DFT results

formula & space group & case & theory & remark & result & expt. \\
\hline
ZnIn$_2$SnO$_6$ & R3 & - & r2SCAN+rVV10 & - & volume per atom 12 Å3/atom & - \\
ScCoSi & Pnma & - & DFT-r2SCAN & - & density 5.04 g cm⁻³; ΔE vs. competing phases -58 meV per atom; E$_{coh}$ 5.25 eV per atom; electronic density of states at the Fermi level N(E$_F$) 0.32 per eV per atom & - \\
rock-salt zirconium(IV) carbide & Fm$\bar{3}$m & - & DFT-r2SCAN & - & K$_0$ 231 GPa & bulk modulus 214.2 GPa (NaCl type (B1), 298 K, sample density 6.118 g/cm3) \\
Ba$_5$Rh$_6$O$_{18}$ & Im$\bar{3}$ & (1 0 0)-oriented surface & DFT-r2SCAN & perhaps lowered by a distortion & E$_{surf}$ 0.8 J/m² & - \\
CuHg$_2$AlSe$_4$ & I$\bar{4}$2m & - & r2SCAN+rVV10 & - & net magnetic moment μ 0.0 μB per atom & - \\
Y2Ir9B6 & P6/mmm & - & DFT-r2SCAN & - & K$_0$ 257 GPa & - \\
Ag$_3$SnTe$_3$ & R$\bar{3}$ & (0001)-oriented surface & DFT-r2SCAN & - & electron work function 4.7 eV & - \\
two-layer pseudowollastonite (monocalcium silicate) & - & - & DFT-HSE06 & - & ΔH$_f$ -3.1 eV per atom & formation enthalpy -1627.6 kJ/mol (pseudowollastonite, 298.15 K) \\
Ag4SnSe4 & Cmcm & (110) surface & r2SCAN+rVV10 & - & IP 5.4 eV & - \\
monticellite (calcium magnesium orthosilicate) & Pnma & - & DFT-HSE06 & - & volume per atom 12 Å3/atom & volume 12.24 Å³/atom (diffraction) \\
CaNiSi$_2$O$_6$ clinopyroxene & - & - & r2SCAN+U, at 300 K with vibrations & - & vibrationally corrected r²SCAN+U equilibrium volume at 300 K 11.07 Å3/atom & volume 10.88 Å³/atom (diffraction) \\
HgCd2Se2S & Cmc21 & - & r2SCAN+rVV10 & - & volume per atom 27 Å3/atom & - \\
Ca$_2$TeSe & R3m & temperature: 300, grain: 20 & DFT-PBEsol & - & κ$_L$ in the highest-conductivity direction (BTE, PBEsol, 300 K) 1.98 W m⁻¹ K⁻¹; average κ$_L$ at 300 K without isotope scattering (PBEsol, phonon BTE) 1.72 W m⁻¹ K⁻¹; 4ph share of the total scattering rate of heat-carrying phonons in a PBEsol phonon BTE calculation at 300 K 16.1 %; thermal-conductivity-weighted median phonon mean free path Λ$_{50}$ at 300 K (Boltzmann transport, PBEsol) 8.4 nm; κ$_{lat}$ (a axis, 300 K, PBEsol BTE) 1.98 W m⁻¹ K⁻¹; PBEsol phonon thermal conductivity in the b direction at 300 K from Boltzmann transport theory 1.98 W m⁻¹ K⁻¹ & - \\
Ca$_3$Te$_2$S & C2/c & (1 0 $\bar{1}$)-oriented surface & r2SCAN+rVV10 & - & E$_{surf}$ 0.5 J/m² & - \\
MnGaAl & Amm2 & (001) surface & DFT-r2SCAN & - & E$_{surf}$ 1.4 J/m² & - \\
rhodonite (manganese(II) metasilicate) & - & - & r2SCAN+U & - & volume per atom 12 Å3/atom & volume 11.60 Å³/atom (diffraction) \\
chalcopyrite LISe & - & bands: hse06, direction: fastest, kelvin: 300, field: 100, length: 50, alpha: 1.0 & ensemble Monte Carlo (on r2SCAN's valleys corrected by HSE06, with an input set by hand) & with an input chosen by hand & electron v$_{avg}$ from x = 0 to 50 nm under an applied field of 100 kV/cm 1.83 10⁷ cm/s; MC-simulated electron mobility μ$_n$ along the applied field 320 cm²/Vs & - \\
double perovskite Sr$_2$FeSbO$_6$ & P2$_1$/c & - & r2SCAN+U & - & net magnetic moment μ 0.0 μB per atom & - \\
Ca$_2$FeAlPO$_3$ & P4/nmm & - & DFT-HSE06 & - & calculated lowest direct bandgap 1.08 eV & - \\
Fe2Ni8Ge & C2/m & - & DFT-r2SCAN & - & net magnetic moment μ 0.9 μB per atom & - \\
In3SbTe3 & Cm & - & r2SCAN+rVV10 & - & volume per atom 36 Å3/atom & - \\
UMg$_3$Ir$_4$ & P4/mmm & - & DFT-r2SCAN & - & volume per atom 16 Å3/atom & - \\
Ca$_2$HgZnS$_4$ & I$\bar{4}$ & - & DFT-HSE06 & - & calculated lowest direct bandgap 3.13 eV & - \\
chalcopyrite CuGaTe2 & I-42d & - & strained cells' stresses (r2SCAN+rVV10) & - & longitudinal modulus C$_L$ as entered in AMSET 96 GPa & - \\
GaBi$_2$Te & P4/mmm & (3 1 0)-oriented surface & r2SCAN+rVV10 & perhaps lowered by a distortion & E$_{surf}$ 0.3 J/m² & - \\
AgCdGaTe3 & Cm & - & Boltzmann equation in r2SCAN+rVV10 & - & coherence fraction κ$_C$/(κ$_P$ + κ$_C$) at 300 K from r2SCAN BTE calculations 4.38 %; maximum-to-minimum directional phonon thermal conductivity ratio at 300 K from vdW-corrected r²SCAN 1.32; κ$_{lat}$ along the lowest-conductivity axis (T = 300 K, r2SCAN+rVV10) 1.42 W m⁻¹ K⁻¹; mean relative phonon linewidth at 300 K (dispersion-corrected r2SCAN) 3.4 %; average κ$_L$ at 300 K (BTE, r2SCAN) 1.60 W m⁻¹ K⁻¹ & - \\
Ba$_4$P$_2$O & Cmce & - & DFT-r2SCAN & - & net magnetic moment μ 0.0 μB per atom & - \\
CrZrO$_4$ & C2/c & temperature: 300 & DFT-HSE06 & - & 4-phonon scattering normalised by total scattering for heat-transporting modes at 300 K (phonon Boltzmann equation, HSE06 hybrid DFT) 4.9 %; phonon MFP at 50% of cumulative κ$_L$ at 300 K from the HSE06 Boltzmann transport equation 18.8 nm & - \\
In$_2$SbP & I$\bar{4}$2d & (1 1 0)-oriented surface & r2SCAN+rVV10 & - & IP 5.1 eV & - \\
GaCrTeO6 & P42nm & - & r2SCAN with the gap of HSE06, with independent particles & - & k$_{film}$(365 nm) 0.00; thin-film refractive index (n) at λ = 365 nm 2.11 & - \\
half-Heusler ScPtBi & - & - & DFT-r2SCAN & - & volume per atom 23 Å3/atom & - \\
Ta2Ni9Cu & C2/m & (13-2) surface, no spin & DFT-r2SCAN & - & E$_{surf}$ 2.3 J/m² & - \\